DFT results

crystal	symmetry	case	method	remark	result	measured
DyCd4	#74	-	r2SCAN	-	energy of formation -0.25 eV per atom	-
Pb2La2O7	#227	-	r2SCAN	-	net moment 0.00 μB per atom	-
Mg2Zn11	#200	(111)-oriented surface	r2SCAN	-	surface energy 0.92 J/m²	-
MnBe15Sn16P32	P-4	-	r2SCAN	-	volume 20.1 Å³ per atom	-
CaCr2O4	Fd-3m	-	r²SCAN+U	-	bulk modulus 171 GPa	CaCr2O4 (Pnma): bulk modulus 183 GPa (295 K, synchrotron X-ray diffraction to 16.2 GPa)
CdAl4As4S	#160	-	r2SCAN	-	density 3.94 g/cm³; energy above competing phases -11 meV/atom; cohesive energy 3.66 eV/atom	-
Fe3Ni3B2	#4	-	r2SCAN	-	bulk modulus 210 GPa	-
Mg2TiO4	P4122	-	HSE06	-	calculated band gap 5.31 eV	-
LuY7Cr8Te8O48	#2	(012)-oriented surface	r²SCAN+U	may be polar	surface energy 1.36 J/m²	-
Zr6AlAs2	P-62m	-	r2SCAN	-	elongation of the equilibrium shape 1.01; flatness of the equilibrium shape 1; share of the equilibrium shape on its main form of face 42 %; mean surface energy of the equilibrium shape 1.76 J/m²; formation energy of a 5 nm particle -0.548 eV per atom; sphericity of the equilibrium shape 0.97	-
BaSrInNbO6	F-43m	-	r²SCAN+rVV10	-	calculated band gap 4.12 eV	-
Hf3ZrO	#146	-	r2SCAN	-	net moment 0.00 μB per atom	-
Sc2Nb3Si3	#193	-	r2SCAN	the magnetic order is undecided	largest atomic moment 0.15 μB; magnetisation 0.10 T; size of the spin polarisation at Fermi level 31 %; lead of parallel spins over the best other order 2.1 meV per magnetic atom	-
VTe	#129	-	r²SCAN+rVV10	-	density 5.83 g/cm³; energy above competing phases 307 meV/atom; cohesive energy 4.05 eV/atom	-
Y2ZnO4	Fd-3m	-	HSE06	-	calculated least direct gap 4.25 eV; calculated band gap with spin-orbit coupling 4.24 eV	-
GdFe4B	#191	(10-12)-oriented surface	r2SCAN	-	surface energy 2.30 J/m²	-